When ScN (rock-salt, Fm-3m) is measured, the smallest direct gap is 2.1 eV. LDA predicts that hexagonal ScN in P6_3/mmc, no. 194 has a calculated smallest direct gap of 0.978 eV.
PET-OMat-S (machine-learned potential) predicts that YAl2 in Fd-3m has a lowest optical phonon at the zone centre (negative if imaginary) of 151.9 cm⁻¹.
PBEsol predicts that orthorhombic V3TaO8 in Amm2, no. 38 (uniaxial strain ε = -1% along [010]) has a lattice constant a of 5.930 Å, a lattice constant b of 5.664 Å, a lattice constant c of 8.555 Å, a density of 5.338 g/cm³, a mean distance to the nearest neighbour of 1.819 Å and a shortest distance from V to its first shell of neighbours of 1.681 Å.
PBEsol gives Mg14SnSb in Amm2 (+2.4% biaxial strain in the (001) plane, other dimensions held) (remark: doubtful) an energy relative to the unstrained cell of 7.762 meV/atom.
Experimentally, PtS2 (P-3m1) has a volume of 18.26 Å³/atom (diffraction). MACE-MPA-0+D3(BJ) (machine-learned potential) gives trigonal PtS2 in P-3m1, no. 164 (remark: doubtful: it relaxed to a cell whose proportions differ from the given one's by over 8%) a volume of 18.3 Å³ per atom.
PBE gives trigonal Zn6Cd2S5Se3 in P3m1, no. 156 a calculated smallest direct gap of 0.878 eV.
PBEsol predicts that MnAu2 in I4/mmm (+2.4% biaxial strain in the (001) plane) has a strain normal to the (001) plane of -2.631 %.
Measurements on WO3 (P21/c) find a smallest direct gap of 3.5 eV (direct optical gap, photoelectrochemical). PBE gives WO3 in P-421m a calculated smallest direct gap of 1.175 eV.
PBE+D3(BJ) predicts that trigonal Ga4SeS3 in P3m1, no. 156 ((0001)-plane biaxial strain: -1.6%) has a volume of 21.7 Å³ per atom.
MACE-MPA-0 (machine-learned potential) predicts that tetragonal Ti5PbBa4O15 in P4/mmm, no. 123 (uniaxial strain ε = -1% along [110]) has a volume of 12.9 Å³ per atom.
PBEsol predicts that rhombohedral Mo2Si5C7 in R3m, no. 160 (under 2 GPa) has a density of states within about 0.4 eV of the Fermi level of 0.267 states/eV per atom.
SevenNet-0 (machine-learned potential) gives TiMoN2 in R-3m a shear modulus (Hill average) of 92.32 GPa, a Young's modulus (Hill average) of 258.6 GPa, an elastic constant C11 of 547.5 GPa, an elastic constant C12 of 343.1 GPa, an elastic constant C13 of 393.7 GPa and an elastic constant C33 of 542.7 GPa.
optB88-vdW predicts that CsKHCl in P4mm (-1.2% uniaxial strain along [001]) has a hole mass (harmonic mean over directions) of 1.287 m_e, an energy relative to the unstrained cell of 0.430 meV/atom and a uniaxial stress, positive in tension of -0.360 GPa.
Experimentally, InN (P63mc) has a bulk modulus of 126 GPa (powder). GFN1-xTB (tight binding) gives InN in P-6m2 (remark: doubtful: the cell is unstable against strain in DFT) a bulk modulus of 108 GPa.
PBE predicts that orthorhombic Pb3Se2Te in Immm, no. 71 (uniaxial strain ε = -2.4% along [010]) (remark: doubtful) has an electron effective mass of 0.13 electron masses.
LDA predicts that monoclinic NiCoGeSi in P2_1/m, no. 11 ((001)-plane biaxial strain: -1.5%) (remark: doubtful: the average over energy may be far from the value at the Fermi level itself, and can even change the other way) has a density of states within about 0.2 eV of the Fermi level of 0.387 states/eV per atom.
PBE predicts that trigonal Cd3STe2 in P3m1, no. 156 has a formation energy of -0.49 eV per atom.
PBE gives hexagonal Al2MgSiO6 in P-6m2, no. 187 (under 3 GPa) a lattice constant a of 3.107 Å, a lattice constant c of 11.47 Å, a density of 3.503 g/cm³, a mean distance to the nearest neighbour of 1.793 Å and a mean distance from the Al site to its 3 nearest neighbours of 1.877 Å.
In experiments on unstrained AlAs (F-43m), the volume is 22.67 Å³/atom (diffraction). CHGNet 0.3.0 (machine-learned potential) gives wurtzite AlAs in P6_3mc, no. 186 ((0001)-plane biaxial strain: +1%) a volume of 23.7 Å³ per atom.
r²SCAN gives tetragonal HfAl2SrO6 in I-42m, no. 121 a formation energy of -3.36 eV per atom.
As measured, NiSi (Pnma) at ambient pressure has a volume of 12.09 Å³/atom (diffraction). PBE gives NiSi in Pmmn (at 12 GPa) a volume of 11.0 Å³ per atom.
PBEsol gives monoclinic Co3RuSi8 in C2/m, no. 12 (under 4.5 GPa) a density of states within about 0.4 eV of the Fermi level of 0.394 states/eV per atom.
vdW-DF-C09 gives orthorhombic Mo3WS8 in Imm2, no. 44 (+1% biaxial strain parallel to (010), zero out-of-plane strain) a hole mass (harmonic mean over directions) of 0.653 m_e.
r2SCAN+D3(BJ) gives trigonal SiH in P-3m1, no. 164 ((0001)-plane biaxial strain: -3%) a calculated band gap of 2.19 eV.